HSE06 run on AgBa2CuF2Te2 (P-4m2, tetragonal), bismuth atom occupying a tellurium lattice site, 1 in 8 finished: computed largest eigenvalue gap in the neighborhood of the Fermi level = 1.901 eV, computed energy gap between occupied and unoccupied states = 0.000 eV
HSE06 run on CuF3 (Im-3, cubic), neutral copper interstitial, 32-atom cell, F-rich (remark: doubtful: it includes the strain energy of another functional's geometry) finished: defect formation enthalpy ΔH_f = 1.37 eV
rev-vdW-DF2 run on ordered Sn0.5Ge0.5Sb2Te4 (C2/m, monoclinic), two-dimensional crystal, 2 layers finished: ionization potential (IP) = 4.81 eV
BEEF-vdW run on MnNb2Pd (P4/mmm, tetragonal), copper atom occupying a palladium lattice site, 1 in 8 finished: substitution energy E_sub = 0.99 eV
r2SCAN run on YRu4P2 (P42/mnm) finished: lattice constant a = 7.441 angstrom, cell length c = 3.761 angstrom
r2SCAN0 run on ZnTe (F-43m) finished: computed largest eigenvalue gap in the neighborhood of the Fermi level = 3.330 eV, computed energy gap between occupied and unoccupied states = 3.330 eV [expt.: band gap = 2.26 eV (cubic, 300 K)]
r2SCAN run on CaYIr (F-43m), (110) surface, 7.1 Å film finished: surface energy γ = 1.00 J m⁻²
r2SCAN+SOC run on LaPPd2Sb (Cmme, orthorhombic), silver atom occupying a palladium lattice site (5-fold site), 1 in 12 finished: DOS within ~0.4 eV of E_F = 0.382 states/eV per atom
HSE06 run on (100) Bi2Ca2SSr2 surface (I4/mmm, tetragonal), 12.9 Å film (remark: doubtful: it includes the strain energy of another functional's geometry) finished: surface energy γ = 0.60 J m⁻²
r2SCAN run on Ruddlesden-Popper O4Sr2Ti, erbium atom occupying a strontium lattice site, 1 in 10 (remark: doubtful) finished: total spin moment per cell = 2.625 μB, maximum local spin moment = 2.784 μB
r2SCAN+D3(BJ) run on Bi2Sb4STe8 (Cm) finished: average volume per atom = 32.6 Å3/atom
HSE12s run on (10-10) AgHf6Sb2 surface (P-62m, hexagonal), 20.0 Å film finished: computed energy band gap = 0.00 eV
r2SCAN run on HfSe6TiV (Cm, monoclinic), two-dimensional crystal, 1 layer (remark: doubtful: it includes the strain energy of another functional's geometry) finished: E_form = -1.18 eV per atom
HISS run on (010) Na2O3U surface (C2/m, monoclinic), 5.1 Å film finished: net spin moment = 0.33 Bohr magnetons per atom
r2SCAN run on Ag2GeS3 (Cm), Rh substituting for Ge, 1 in 6 finished: lattice constant a = 6.923 angstrom, unit-cell parameter b = 11.82 angstrom, cell length c = 6.515 angstrom, average nearest-neighbor distance at the 4-coordinate dopant site = 2.256 angstrom, relative change in mean atomic volume = -0.707 %
r2SCAN+D3(BJ) run on SrIn6Ga2 (P4/mmm), neutral H interstitial, 36-atom cell, from the pure elements (remark: doubtful: it includes the strain energy of another functional's geometry) finished: defect formation enthalpy ΔH_f = 0.62 eV
rev-vdW-DF2 run on ordered W0.75Mo0.25S2 (Pm, monoclinic) finished: computed E_g^dir = 1.326 eV [expt.: W0.75Mo0.25S2 (alloy, P63/mmc): optical gap = 1.9 eV (1 layer, reflectance contrast at room temperature)]
vdW-DF2 run on Co3RhRu3 (R3m, rhombohedral) finished: computed energy band gap = 0.00 eV
r2SCAN run on (110) LiO6Si2Ti pyroxene surface, 12.6 Å film finished: surface energy γ = 0.88 J m⁻²
r2SCAN run on Mo2Si6W (Fmmm, orthorhombic) finished: DOS within ~0.2 eV of E_F = 0.066 states/eV per atom
vdW-DF3-opt2 run on (101) BaCaGa surface (P4/nmm, tetragonal), 17.2 Å film finished: work function Φ = 2.63 eV
PBEsol+DMFT run on L12 Fe3Pt (Pm-3m, cubic), ruthenium atom occupying an iron lattice site, 1 in 24 finished: maximum long-time d-shell magnetic moment in the paramagnetic phase = 2.041 μB, maximum equal-time d-shell moment = 2.516 μB
TM run on (11-20) AgAlSe2 surface (R-3m, rhombohedral), 3.7 Å film finished: surface energy γ = 0.23 J m⁻²
r2SCAN+rVV10 run on Hg5NaS6 (P1, triclinic), close pair finished: defect–defect interaction energy (negative if attractive) = -0.119 eV